Calculated properties

Crystal  Space group  Functional  Result  observed
In4 Mg2 Sr3  C2/m  r2SCAN  CIE 1976 lightness 79; color coordinate a* 1; CIE 1976 b* coordinate 2; chroma in the CIE L*a*b* colour space 2  -
Gd1 Mo16 O44  P1  r²SCAN+U  number of electrons in occupied 5d states per Gd atom 1.0; band center ε_5d − E_VBM of occupied Gd states -5.14 eV; number of electrons in occupied 4f states per Gd atom 7.0; band center ε_4f − E_VBM of occupied Gd states -4.49 eV; number of electrons in occupied 4d states per Mo atom 3.5; band center ε_4d − E_VBM of occupied Mo states -5.53 eV  -
Ge3 Pt4 Sb1 Y2  P4̄m2  r2SCAN  real part ε_1 of the complex permittivity for 633 nm light 1.7; ε_2 at 633 nm 17  -
C1 Ce2 I2  R3̄m  r²SCAN+rVV10  saturation magnetic polarisation J_s 0.16 T; electron spin polarisation at ε_F 81 %  -
AgAu4Sn  C2/m  r2SCAN  density of states at the Fermi level with spin-orbit coupling 0.25 per eV per atom  -
HgNiCoF6  P-31c  r²SCAN+U  mean atomic volume 13 Å^3/atom  -
Cl6 Cs2 K3 Tl1  C2/m  r²SCAN+rVV10 shifted to the HSE06 gap  n(589 nm) at 47° from c 1.67; refractive index n_b at 589 nm 1.68; refractive index at 589 nm for light polarized at 32° to a 1.68  -
Sn6 V6 Zr1  P6/mmm  r2SCAN  K_0 111 GPa  -
Co1 In3 Y8  P6₃mc  r2SCAN  K_0 55 GPa  -
Cu2 In1 S4 Tl1  I4̄  r2SCAN  d_NN(Cu–S) 2.30 angstrom; d_NN(In–S) 2.50 angstrom; d_NN(Tl–S) 2.59 angstrom  -
Na₂S₂O₇ (sodium pyrosulfate)  P1̄  r2SCAN  mean atomic volume 13 Å^3/atom  volume 12.47 Å³/atom (diffraction)
Nb3 O8 V1  Cm  r²SCAN+U  elastic constant C11 210 GPa; elastic constant C12 113 GPa; elastic constant C13 75.0 GPa; elastic constant C22 344 GPa; elastic constant C23 103 GPa; elastic constant C33 272 GPa  -